Simulation summary

compound & symmetry & theory & result & experimental value \\
\hline
cubic Al$_7$Ti & Fm-3m & r2SCAN & volume 15.9 Å³/atom & - \\
monoclinic VNp$_2$Rb$_3$S$_6$ & C2/m & HSE06 & computed least direct gap 1.22 eV & - \\
monoclinic GaCuCa$_2$ & P2$_1$/m & r2SCAN & bulk modulus 39 GPa & - \\
monoclinic Fe$_2$MgCuBa$_2$F$_{14}$ & C2/c & r²SCAN+U & site moments (Cu) -0.80 μB; site moments (Fe) 4.06 μB & - \\
trigonal NiBa$_3$Sb$_2$O$_9$ & P-3m1 & r²SCAN+U shifted to the HSE06 gap & refractive index at 589 nm (across c) 2.12; refractive index at 589 nm (along c) 2.15 & - \\
Ba2AuZn6Al & C2/m & r2SCAN & interband ε2 (0.5 eV) 72; interband ε2 (0.75 eV) 51; interband ε2 (1 eV) 38; interband ε2 (1.25 eV) 35; interband ε2 (1.5 eV) 34; interband ε2 (2 eV) 19 & - \\
rhombohedral Ga$_2$Cu$_2$Sc$_2$Y & R-3m & r2SCAN & interband ε2 (3 eV) 11; interband ε2 (5 eV) 7.7 & - \\
LaF3 & P-3c1 & r2SCAN & elastic constant (C11) 180 GPa; elastic constant (C12) 89.5 GPa; elastic constant (C13) 63.2 GPa; elastic constant (C33) 224 GPa; elastic constant (C44) 32.3 GPa; elastic constant (C14) -1.9 GPa & C11 = 180 GPa (Brillouin scattering), C12 = 88 GPa (single crystal, 298 K), C13 = 59 GPa (single crystal, 298 K), C33 = 222 GPa (Brillouin scattering), C44 = 34 GPa (single crystal, 298 K) \\
orthorhombic PtAc$_2$O$_4$ & Cmce & HSE06 & computed band gap 1.63 eV & - \\
monoclinic Pt$_2$RhCoLa$_8$ & P2/m & r2SCAN & states at the Fermi level 0.72 per eV per atom & - \\
trigonal CeTlCsCl$_6$ & P-31c & r²SCAN+rVV10 & mean Bader basin volume (Cs) 38.9 Å³; mean Bader basin volume (Tl) 33.1 Å³; mean Bader basin volume (Ce) 17.7 Å³; mean Bader basin volume (Cl) 36.0 Å³ & - \\
LaRuSn & C2/m & r2SCAN & absorption of a small sphere in water (400 to 700 nm) 13 μm²/μm³; absorption of a small sphere in water (700 to 1350 nm) 5.0 μm²/μm³ & - \\
LaAgGe2S6 & C2/c & r2SCAN & energy above hull 86 meV/atom; cohesive energy 4.07 eV/atom; density 4.02 g/cm³ & - \\
ZrPdIn & P-62m & r2SCAN & interband ε2 (0.5 eV) 18; interband ε2 (0.75 eV) 34; interband ε2 (1 eV) 28; interband ε2 (1.25 eV) 26; interband ε2 (1.5 eV) 28; interband ε2 (2 eV) 30 & - \\
Tb2MnGa6 & Fm-3m & r2SCAN & bulk modulus 84 GPa & - \\
cubic NbFr$_2$Cl$_6$ & Fm-3m & HSE06 & computed least direct gap 1.70 eV & - \\
monoclinic AgNaCsH$_3$ & P2$_1$/m & r2SCAN & electron mass (along b) 0.52 m_e; electron mass (at 8° from a) 0.55 m_e; electron mass (at 8° from the normal to the ab plane) 0.73 m_e & - \\
CrP2O7 & C2/c & r²SCAN+U & net moment 0.20 μB/atom & - \\
monoclinic TaLi$_3$O$_4$ & P2/c & r2SCAN & mean Bader basin volume (Li) 3.0 Å³; mean Bader basin volume (Ta) 9.0 Å³; mean Bader basin volume (O) 14.1 Å³ & - \\
cubic Zn$_2$Ca$_6$N & Fm-3m & r2SCAN & log moment slope with log volume 0.04; hydrostatic bulk modulus 32.2 GPa & - \\
tetragonal CeCa$_2$NaO$_4$ & I4/mmm & r²SCAN+U & computed band gap 1.03 eV & - \\
tetragonal GaMnCuTe$_4$ & P4$_1$22 & r²SCAN+rVV10 & states at Fermi level with spin-orbit coupling 0.26 per eV per atom & - \\
SrCaIrZn & R3m & r²SCAN+rVV10 & volume 29.8 Å³/atom & - \\
monoclinic Ga$_4$Au$_7$Ca$_3$ & C2/m & r2SCAN & absorption of a small sphere in water (400 to 700 nm) 20 μm²/μm³; absorption of a small sphere in water (700 to 1350 nm) 4.5 μm²/μm³ & - \\